DFT results

formula; space group; system; method; remark; result; measured
tetragonal GaAlMn₂LaSi; P4mm, #99; -; PBEsol; without LO-TO splitting; highest Γ-point phonon frequency 519 cm⁻¹; -
VInBiF6; P3; -; r2SCAN; doubtful: two programs disagree under PBEsol; volume per atom 16 Å3/atom; -
tetragonal B₃N₂P; I4̄m2, #119; at 10 GPa; DD-RSH-CAM; -; calculated band gap E_g 2.2 eV; -
cubic InAg₂Lu; Fm3̄m, #225; -; PBEsol; -; volume per atom 20 Å3/atom; -
Cs3F2Br; P-3m1; -; r2SCAN; -; "lattice parameter a 4.492 Å; unit-cell edge length c 11.30 Å; ρ 4.344 g/cc; average nearest-neighbor distance 3.137 Å; smallest first-neighbour distance of cesium 3.056 Å; distance from cesium to the furthest atom in its first coordination sphere 3.057 Å"; -
wurtzite ZnS; -; -1.5% uniaxial deformation along [11̄00]; PBEsol; -; volume per atom 19 Å3/atom; unstrained ZnS (P63mc): volume = 19.81 Å³/atom (diffraction)
rhombohedral KFrF₂; R3̄m, #166; (0001)-plane biaxial strain: -2.4%; CAM-B3LYP; -; calculated band gap E_g 10.1 eV; -
monoclinic Na₂H₂ClF₃; Pm, #6; (001)-plane biaxial strain: +3%; HSE06; -; "distance from sodium to the furthest atom in its first coordination sphere 2.947 Å; out-of-plane strain ε_⊥ for the (001) orientation -1.804 %"; -
monoclinic Mo₃Si₄Ge₂; C2, #5; -; PBEsol; -; compression modulus 206 GPa; -
monoclinic K₂CN₂; C2/m, #12; -; PBEsol; -; formation energy -0.5 eV atom⁻¹; -
β-WB; Cmcm, #63; -2.4% uniaxial deformation along [010]; PET-OMat-S (machine-learned potential); -; lowest q = 0 optical phonon frequency ν_opt (minus sign if imaginary) 154.2 cm⁻¹; -
tetragonal ZrLiRb₂OF₅; I4mm, #107; -; r2SCAN+D3(BJ)-ATM; without LO-TO splitting; highest Γ-point phonon frequency 755 cm⁻¹; -